Calculated properties

As₄Te₃ (R3̄m, rhombohedral) by r²SCAN+rVV10 → volume per atom 26.5 Å^3/atom
NiCrVO₇ (P1, triclinic) by r²SCAN+U → volume per atom 12.7 Å^3/atom
Ni₆Zn₂B (P3̄m1, trigonal) by DFT (r2SCAN) → volume per atom 10.7 Å^3/atom
CaMgNi₆C₂ (Fm3̄m, cubic) by DFT (PBE) → volume per atom 11.7 Å^3/atom
Na₇Sb₆S₁₃ (R3̄, rhombohedral) by r²SCAN+rVV10 → volume per atom 22.4 Å^3/atom
Y3CoIr2Sn3 (P-62m) by DFT (r2SCAN) → volume per atom 20.4 Å^3/atom
SiH3F (P21/c) by revPBE+D3 → volume per atom 13.1 Å^3/atom
yttrium antimonide (R3̄m, rhombohedral) by r²SCAN+rVV10 → volume per atom 30.2 Å^3/atom [observed: YSb (Fm-3m): volume = 29.28 Å³/atom (diffraction)]
Na₃Ba₂V₂Se₈ (P4̄, tetragonal) by DFT (r2SCAN) → volume per atom 30.1 Å^3/atom
LaNiZn₄Ge₂ (P4/mmm, tetragonal) by DFT (r2SCAN) → volume per atom 17.7 Å^3/atom
ErRhIn (P6̄2m, hexagonal) by DFT (PBE) → volume per atom 21.1 Å^3/atom [observed: volume = 20.55 Å³/atom (diffraction)]
Hg₃O₂Cl₂ (P2₁/c, monoclinic) by r²SCAN+D4 → volume per atom 19.6 Å^3/atom [observed: volume = 19.73 Å³/atom (diffraction)]